At the PBEsol level, α-CsPbBr3 (+2% [110] uniaxial strain, lateral dimensions fixed) shows a total energy per atom referenced to zero strain of 1.489 meV/atom and an applied uniaxial stress (σ > 0 for tension) of 0.625 GPa.

At the PBEsol level, InGaPAs (Pmm2) shows an E_f of -0.26 eV atom⁻¹.

According to r2SCAN, trigonal Mg3Bi2 has a bulk modulus B_0 of 41 GPa. Measurements on it find a bulk modulus of 37 GPa (trigonal CaAl2Si2-type, 300 K, equation of state fit to powder XRD).

According to PBE, SrPbO3 (P3m1) (remark: doubtful) has a mean NN distance of 2.305 Å.

According to r2SCAN, D022 NbPd3 has a V/N of 15.4 Å³ per atom. Measurements on it find a volume of 15.01 Å³/atom (diffraction).

According to SCAN, high quartz (SiO2) ((10-10) plane strained biaxially by +2%) (remark: doubtful) has a hole conductivity effective mass (directional harmonic mean) of 2.662 m₀.

According to PBEsol, Cd4Te3Se (Pm-3m) has a ν_VRH of 0.322, a polycrystalline longitudinal elastic wave velocity v_l of 3.542 km s⁻¹, a transverse acoustic velocity v_T in polycrystalline form of 1.817 km s⁻¹ and a θ_D from the mean sound velocity of 204.5 K.

At the PET-MAD-S 1.6 (machine-learned potential) level, CdHgS2 (R3m) (uniaxial [11-20] strain of -0.5%) shows a lowest Γ-point phonon frequency excluding acoustic modes (imaginary reported as negative) of 25.59 cm⁻¹.